DFT results

Calculations on Ta2RuN3 (No. 143) with PBEsol yield an average DOS within approximately ±0.4 eV of the Fermi level of 0.382 states/eV per atom.
Calculations on HgCdC2O6 (No. 148) with PET-OMat-S+D3(BJ) (machine-learned potential) yield a V/N of 12.2 Å3/atom.
Calculations on Rb3NiSn4 (Pmmn) with PBE yield a net spin moment of 0.00 Bohr magnetons per atom.
With vdW-DF-C09, we obtain for PdNi3Al4 (No. 123) an average DOS within approximately ±0.2 eV of the Fermi level of 0.381 states/eV per atom.
Calculations on HfGeSi2O8 (No. 6) with PBEsol yield a shortest center-to-vertex distance in the Hf coordination polyhedron of 2.003 angstrom and a maximum first-shell bond length around hafnium of 2.099 angstrom.
Calculations on TaRe2 (No. 139) with rSCAN (remark: doubtful: it includes the strain energy of another functional's geometry) yield a formation energy from the elements of -0.15 eV/atom.
Calculations on β-molybdenum digermanide (biaxial ε∥ = -0.5%, (001) plane) with revTPSS yield an average DOS within approximately ±0.2 eV of the Fermi level of 0.218 states/eV per atom and a Fermi velocity averaged over the Fermi surface of 4.067 10⁵ m/s.
Calculations on pyrite-type RuS2 (Pa-3) (+0.75% biaxial strain in the (001) plane) with PET-OMat-S (machine-learned potential) yield a V/N of 15.2 Å3/atom. As measured, unstrained RuS2 (Pa-3) has a volume of 14.72 Å³/atom (diffraction).
With PET-OMAD-S (machine-learned potential), we obtain for ilmenite magnesium metastannate a V/N of 11.3 Å3/atom.
With LDA, we obtain for MnRu (No. 38) (in the MnNi lattice) an average DOS within approximately ±0.4 eV of the Fermi level of 0.865 states/eV per atom.
With PBEsol, we obtain for Hf4C3N (R-3m) (-1.2% biaxial strain in the (11-20) plane) an average DOS within approximately ±0.2 eV of the Fermi level of 0.148 states/eV per atom, a strain-induced change in total energy of 6.594 meV atom⁻¹ and a mean in-plane normal stress in the tension-positive convention of -7.397 GPa.
Calculations on NbMoTe4 (No. 187) with rev-vdW-DF2 yield an average DOS within approximately ±0.2 eV of the Fermi level of 0.572 states/eV per atom.
With PBE+D3(BJ), we obtain for Al2SeS (No. 160) (biaxial ε∥ = -1.2%, (0001) plane) an a-axis length of 3.593 angstrom, a c-axis lattice parameter of 48.26 angstrom, a ρ_calc of 3.047 g/cm3, an average nearest-neighbor distance of 2.370 angstrom, a shortest center-to-vertex distance in the Al coordination polyhedron of 2.324 angstrom and a maximum first-shell bond length around aluminum of 2.572 angstrom.
Calculations on RuMn3Te8 (R-3) with PBE yield an average DOS within approximately ±0.4 eV of the Fermi level of 0.611 states/eV per atom, a spin polarization near the Fermi level of -68.50 % and a largest single-site spin moment (m_max) of 1.300 Bohr magnetons.
With revPBE, we obtain for BeAl (R-3m) an average DOS within approximately ±0.2 eV of the Fermi level of 0.285 states/eV per atom, a Fermi velocity averaged over the Fermi surface of 12.91 10⁵ m/s and an energy relative to the P-6m2 phase of -77.14 meV atom⁻¹.
Calculations on ScSb3Se3Te3 (No. 160) with PBE+D3(BJ) yield a V/N of 28.0 Å3/atom.